DFT results

Ba$_{2}$O$_{6}$PbPt$_{2}$Sr (No. 8) by BLYP (remark: doubtful) -> effective mass of electrons 0.40 m0
AgCaSbSr (No. 216) by AM05 -> Voigt–Reuss–Hill shear modulus 24.92 GPa, aggregate Young's modulus Y (VRH) 61.75 GPa, C$_{11}$ 76.17 GPa, C$_{12}$ 21.10 GPa, C$_{44}$ 23.31 GPa, Poisson's ratio (Hill) 0.239
LaNbO$_{4}$ (No. 88) by MS-B86bl -> theoretical band gap E$_{g}$ 4.47 eV [experiment: LaNbO4 (monoclinic fergusonite, C2/c): band gap 4.35 eV (powder, UV-vis diffuse reflectance)]
Zr2TiAu (P42/mmc) by r2SCAN+SOC -> mean density of states in a window of roughly ±0.2 eV centred on E$_{F}$ 0.953 states/eV per atom
AlIrMo$_{3}$Nb$_{3}$ (No. 146) by MACE-MPA-0 (machine-learned potential) -> volume per atom 16.4 Å3/atom
Br$_{4}$FrK$_{3}$ (No. 65) by GGA-PBEsol -> Voigt–Reuss–Hill shear modulus 7.00 GPa, aggregate Young's modulus Y (VRH) 18.05 GPa, Poisson's ratio (Hill) 0.288, speed of sound (longitudinal, polycrystalline) 2.585 km/s, transverse elastic wave velocity in the polycrystal 1.409 km/s
NiTiZr (No. 129), fixed ZrTiPd cell by HSE -> mean density of states in a window of roughly ±0.2 eV centred on E$_{F}$ 0.705 states/eV per atom
CsRb2AsF6 (R3) by SevenNet-0 (machine-learned potential) -> volume per atom 21.7 Å3/atom
Br$_{3}$Cl$_{2}$NbRb$_{2}$Se (No. 42) by GGA-PBEsol (remark: doubtful) -> average high-frequency dielectric constant 4.188, isotropically averaged refractive index n(λ → ∞) 2.047
KZn2Cd2As3 (R-3m, no. 166) by mBEEF -> mean density of states in a window of roughly ±0.2 eV centred on E$_{F}$ 0.064 states/eV per atom
ZnAlBO4 (I-4) by r²SCAN -> effective mass of electrons 0.44 m0
Cd$_{2}$SeTe$_{3}$Zn$_{2}$ (No. 5) by GGA-PBEsol -> effective mass of electrons 0.07 m0